First-principles data

SnSiO4 (space group P-421m) | HSE06@PBE | theoretical band gap 3.6 eV
rhombohedral ZrV4Nb3N8 (space group R3m), at 10 GPa | DFT-LDA | lattice constant a 2.965 Å | lattice constant c 57.95 Å | density 7.744 g/cm³ | mean distance to the nearest neighbour 2.069 Å | mean distance from the V site to its 6 nearest neighbours 2.034 Å
V3MoRu2B (space group Fd-3m) | DFT (PBE) | volume 13 Å³/atom
tetragonal K3Cl2Br (space group I4/mmm) | DFT (PBE) | volume 34 Å³/atom
Pt2Ru2GeSi3 (space group Pm) | revPBE | theoretical band gap 0.0 eV
cubic PTO, at 7.5 GPa | DFT (PBE) | volume 12 Å³/atom [experimental value: PbTiO3 (P4mm) at ambient pressure: volume 12.67 Å³/atom (158 K, diffraction)]
monoclinic In7GaAs8 (space group Pm) | MACE-MPA-0 (machine-learned potential) | volume 29 Å³/atom
tetragonal ZnSn3O4 (space group P4mm), at 1.5 GPa | rVV10 | electron effective mass 0.57 m_e
monoclinic CoPtNi2Si4 (space group Pm), +2.4% biaxial strain parallel to (001), zero out-of-plane strain | DFT-LDA | density of states within about 0.2 eV of the Fermi level 0.287 states/eV per atom | energy relative to the unstrained cell 19.61 meV/atom | mean in-plane stress, positive in tension 10.07 GPa
Mn6AuAlC2 (space group P4/mmm) | PET-OMat-S (machine-learned potential) | lowest optical phonon at the zone centre (negative if imaginary) 98.11 cm⁻¹
cubic Li2AuGa (space group F-43m), at 5 GPa | PET-OMAD-S (machine-learned potential) | volume 14 Å³/atom [experimental value: Li2AuGa (F-43m) at ambient pressure: volume 14.81 Å³/atom (diffraction)]
monoclinic Au2AgInSn4 (space group P2/m) | rev-vdW-DF2 | density of states within about 0.2 eV of the Fermi level 0.460 states/eV per atom